Ga₄InN₄Sb in Cm, No. 8; DFT (PBEsol) (remark: doubtful); density of states within about 0.2 eV of the Fermi level: 0.153 states/eV per atom
Al₂NiRh in Imm2, No. 44; MS-PBEl; volume: 13 Å³/atom
Ti4PtAl5 in P4/mmm; EAM (force field) (remark: doubtful: it relaxed to a cell whose proportions differ from the given one's by over 8%); bulk modulus: 86 GPa
GeSc₄Se₇ in P3̄m1, No. 164, +2.25% [112̄0] uniaxial strain, lateral dimensions fixed; rev-vdW-DF2; energy relative to the unstrained cell: 3.343 meV/atom; uniaxial stress, positive in tension: 2.032 GPa
Mg4Ag2Au4InHg in P2/m; hybrid DFT (HSE06); calculated band gap: 0.0 eV
MgCdHg2S4 in P3m1; hybrid DFT (HSE06); density: 5.509 g/cm³; mean distance to the nearest neighbour: 2.521 Å; lattice constant a: 4.152 Å; lattice constant c: 26.90 Å; mean distance from the S site to its 4 nearest neighbours: 2.537 Å
lithium niobate-type zinc metagermanate, (112̄0) biaxial strain, ε = -2.4%; DFT (LDA); calculated band gap: 2.1 eV
AgAu₄Sn in C2/m, No. 12; DFT (r2SCAN); volume: 18 Å³/atom
AuCuPd₄Sn₄ in Pm, No. 6, under uniaxial strain of +1.2% in the [010] direction; hybrid DFT (HSE06); calculated band gap: 0.0 eV
BiSbSi2O7 in C2; hybrid DFT (HSE06); volume: 14 Å³/atom
CsHSi in P2₁/m, No. 11; hybrid DFT (HSE06); calculated band gap: 0.9 eV
GeHf₂O₈Sn in Cmmm, No. 65, in the unit cell of Hf₂TiGeO₈; DFT (PBEsol); mean electron mass: 0.37 m_e
palladium monosulfide (PdS) in P6₃/mmc, No. 194, (0001) biaxial strain, ε = +2%; DFT (LDA) (remark: doubtful); mean Fermi velocity: 3.800 10⁵ m/s
AuCMnSc₂ in P4/mmm, No. 123; DFT (PBEsol) (remark: not the ground state); lattice constant a: 4.521 Å; lattice constant c: 3.689 Å; density: 7.792 g/cm³; mean distance to the nearest neighbour: 2.226 Å
Au₂Cu₂Ni₅ in Immm, No. 71; DFT (PBEsol); longest distance from Ni to its first shell of neighbours: 2.682 Å
C₄Si₃Zr in Amm2, No. 38; DFT (PBEsol); shear modulus (Hill average): 83.22 GPa; Young's modulus (Hill average): 217.4 GPa; Poisson's ratio (Hill average): 0.306; longitudinal speed of sound in a polycrystal: 8.692 km/s; transverse speed of sound in a polycrystal: 4.593 km/s
PuIn3 in Pm-3m; SevenNet-l3i5 (machine-learned potential) (remark: not the ground state); energy of formation: -0.3 eV/atom
O₄Te₃U₄ in I4/mmm, No. 139; DFT (PBEsol); net moment: 0.9 μB/atom
Pb3Hg3S2Se4 in Cm; hybrid DFT (HSE06); calculated smallest direct gap: 1.269 eV
C16H12Te2 in P21/c; rVV10 (remark: doubtful: the cell isn't fully relaxed); hole mass (harmonic mean over directions): 2.463 m_e
C18H10F2N2Te4 in P-1; optB86b-vdW (remark: doubtful: it includes the strain energy of another functional's geometry); energy of formation: 0.0 eV/atom
zircon scandium orthovanadate, (001) biaxial strain, ε = +2%; mBJ; calculated smallest direct gap: 3.689 eV; vs measured: unstrained ScVO4 (I41/amd): optical gap 3.49 eV (77 K, lowest band of the luminescence excitation spectrum)
Al₄C₄FeMnMo₆ in Cm, No. 8, under uniaxial strain of +1.6% in the [010] direction; hybrid DFT (HSE06); density of states within about 0.4 eV of the Fermi level: 0.324 states/eV per atom; spin polarisation near the Fermi level: -9.92 %; largest spin moment on one atom: 2.607 μB
RuSc₆Te₂ in P6̄2m, No. 189, under uniaxial strain of -0.75% in the [11̄00] direction; PBEsol+DMFT; largest lasting moment of a d shell in the paramagnet: 0.058 μB; largest instantaneous moment of a d shell: 1.478 μB; mass enhancement of the quasiparticles: 1.010